formula, symmetry, theory, volume [Å³/atom], lab value
calcium metaniobate (CaNb2O6), C2/m, r2SCAN+rVV10, 13.6, CaNb2O6 (Pbcn): volume = 12.41 Å³/atom (diffraction)
AlLi2Si, F-43m, r²SCAN, 14.9, -
B31 manganese monophosphide, -, r²SCAN, 12.3, volume = 12.34 Å³/atom (diffraction)
BeRh2Ge, Fm-3m, r²SCAN, 12.2, -
Li2CaSc3Al4, P4/mmm, r²SCAN, 20.5, -
WBe3N4, Pmn2_1, r²SCAN, 8.9, -
Sn2SbTe, R-3m, r²SCAN, 30.2, -
HgAu4RbP2, I4/mmm, r²SCAN, 31.3, -
Pb2InTl, R-3m, r²SCAN, 29.9, -
B27 titanium monosilicide, -, r²SCAN, 14.7, -
ilmenite lithium metaniobate, -, r²SCAN, 11.1, volume = 11.26 Å³/atom (diffraction)
CuTcHf2Sb2, P-4m2, GGA-PBE, 20.9, -